Sr2HfSnO6 in C2/m, no. 12
functional: DFT-LDA
directional harmonic mean hole mass ⟨1/m_h*⟩⁻¹: 2.117 m₀

rock-salt LiBr in Fm-3m
functional: SevenNet-l3i5 (machine-learned potential)
mean atomic volume: 21.0 Å³ per atom
experiment: volume 20.81 Å³/atom (diffraction)

GeSi2O6 in C2, -1% biaxial strain in the (001) plane
functional: mBJ
electron effective mass m*: 0.63 m₀

As2Te2Se, sheet
functional: HSE
calculated smallest direct gap: 1.591 eV

WMoO6 in P4cc, no. 103, +1.5% [001] uniaxial strain
functional: GGA-PBEsol
average strain perpendicular to the loading direction: -0.225 %

Mg2HgCo3O6 in P3m1
functional: GGA-PBE
mean atomic volume: 10.7 Å³ per atom

Ba4SrZr5O15 in Cmmm, no. 65
functional: rigid-ion Morse (force field)
mean atomic volume: 14.7 Å³ per atom

manganese dioxide in Fm-3m, no. 225
functional: r²SCAN
remark: doubtful: it includes the strain energy of another functional's geometry
E_form: -1.45 eV per atom
experiment: MnO2 (Braunstein): formation enthalpy -520 kJ/mol (298 K)

Si4Ge3C in P-43m, no. 215, biaxial ε_∥ = +2%, (111) plane
functional: GGA-PBEsol
unit-cell edge length a: 5.289 Å
ρ: 3.843 g/cm^3
average nearest-neighbor distance: 2.156 Å
shortest Ge–neighbor distance in the first coordination shell: 2.368 Å
maximum distance from Ge to its first-shell neighbors: 2.399 Å
ε_⊥ (normal to the (111) plane): -0.873 %

SnGe4C in P2_1, no. 4
functional: GGA-PBE
remark: doubtful: it includes the strain energy of another functional's geometry
E_form: 0.32 eV per atom

SnSi2 in P3m1, no. 156, biaxial ε_∥ = -2.4%, (0001) plane
functional: CHGNet 0.3.0 (machine-learned potential)
remark: doubtful: it relaxed to a cell whose proportions differ from the given one's by over 8%
mean atomic volume: 24.3 Å³ per atom

Ta2O5 in Pmm2
functional: GGA-PBEsol
E_form: -2.87 eV per atom
experiment: Ta2O5 (β, orthorhombic): formation enthalpy -2047.3 kJ/mol, or -3.0313 eV/atom

WMoSe2Te2 in P-6m2, no. 187
functional: rev-vdW-DF2
directional harmonic mean hole mass ⟨1/m_h*⟩⁻¹: 0.640 m₀

Mo2AlC MAX phase, under 3 GPa
functional: GGA-PBE
mean atomic volume: 13.2 Å³ per atom

manganese telluride, nanosheet
functional: HSE03
remark: not the ground state
maximum local spin moment: 3.978 μ_B

calcite-type nickel carbonate
functional: MACE-MPA-0 (machine-learned potential)
lowest q = 0 optical phonon frequency ν_opt (minus sign if imaginary): 206.2 cm⁻¹